Simulation summary

According to r2SCAN+rVV10, MgAl2SiN4 (space group I-42m) has a calculated direct gap E_g^dir of 3.99 eV.
According to hybrid DFT (HSE06), alpha-GdB3O6 has a calculated direct gap E_g^dir of 7.53 eV.
According to hybrid DFT (HSE06), ordered K0.5Na0.5SbSe2 (space group No. 13) has a calculated direct gap E_g^dir of 1.49 eV and a calculated E_g^SOC of 1.35 eV.
According to hybrid DFT (HSE06), BaLaNb2O3N3 (space group No. 146) has a calculated direct gap E_g^dir of 2.00 eV, a calculated E_g^SOC of 1.94 eV, a crystal density of 6.74 g cm⁻³ and an E_compound − E_competing phases of 51 meV atom⁻¹.
At the hybrid DFT (HSE06) level, Na6CaPdSc2O8 (space group No. 2) shows a calculated direct gap E_g^dir of 3.60 eV and a calculated E_g^SOC of 3.45 eV.
According to hybrid DFT (HSE06), Ge2MoN4 (space group P63/mmc) has a calculated direct gap E_g^dir of 2.04 eV.
According to HSEsol, ordered MgSe0.5S0.5 (space group No. 115) has a calculated direct gap E_g^dir of 3.74 eV, a calculated E_g^SOC of 3.63 eV, a crystal density of 2.75 g cm⁻³ and an E_compound − E_competing phases of 55 meV atom⁻¹.
At the hybrid DFT (HSE06) level, LiInSb4 (space group F222) shows a calculated direct gap E_g^dir of 1.37 eV.
At the hybrid DFT (HSE06) level, Ge2SiI6 (space group No. 148) shows a calculated direct gap E_g^dir of 2.39 eV.
At the hybrid DFT (HSE06) level, GdYH2O2 (space group No. 129) shows a calculated direct gap E_g^dir of 3.57 eV and a calculated E_g^SOC of 3.24 eV.
At the hybrid DFT (HSE06) level, ThCu2P2 (space group No. 164) shows a calculated direct gap E_g^dir of 0.96 eV and a calculated E_g^SOC of 0.32 eV.
According to hybrid DFT (HSE06), ZnSe2O5 (space group Pbcn) has a calculated direct gap E_g^dir of 4.41 eV and a calculated E_g^SOC of 4.40 eV.
According to r2SCANh, wurtzite LiF has a calculated direct gap E_g^dir of 9.68 eV, a crystal density of 2.21 g cm⁻³ and an E_compound − E_competing phases of 32 meV atom⁻¹. Measurements on LiF (NaCl structure, Fm-3m) find a band gap of 13.6 eV. Measurements on LiF (rock-salt, Fm-3m) find a density of 2.6 g/cm³.
According to hybrid DFT (HSE06), Pb3InTe4 (space group No. 225) has a calculated direct gap E_g^dir of 0.46 eV.
According to hybrid DFT (HSE06), ZnCoS2 (space group No. 26) has a calculated direct gap E_g^dir of 3.35 eV.
According to r2SCANh, PrNdW2N6 (space group No. 146) (remark: 4f levels left out) has a calculated direct gap E_g^dir of 2.46 eV and a calculated E_g^SOC of 2.06 eV.
At the hybrid DFT (HSE06) level, AgMg2AlSe4 (space group I-42m) shows a calculated direct gap E_g^dir of 2.95 eV.
At the DFT (r2SCAN) level, Suzuki-type Na6MgBr8 shows a calculated direct gap E_g^dir of 5.07 eV.
At the hybrid DFT (HSE06) level, ZnBiSb (space group No. 92) shows a calculated direct gap E_g^dir of 1.10 eV.
According to hybrid DFT (HSE06), Mg7Sn2Sb2 (space group R-3m) has a calculated direct gap E_g^dir of 1.27 eV.
According to hybrid DFT (HSE06), CaVO(AsO4) (space group No. 4) has a calculated direct gap E_g^dir of 2.33 eV.
At the r2SCAN+rVV10 level, BaBe(CN2)2 (space group No. 62) shows a calculated direct gap E_g^dir of 4.12 eV.
According to hybrid DFT (HSE06), CsRbCdSiSe4 (space group No. 23) has a calculated direct gap E_g^dir of 3.32 eV.
According to hybrid DFT (HSE06), CuBS2 (space group No. 115) has a calculated direct gap E_g^dir of 1.90 eV. Measurements on CuBS2 (I-42d) find an optical gap of 3.61 eV (at an unstated temperature, by diffuse reflectance, on a powder).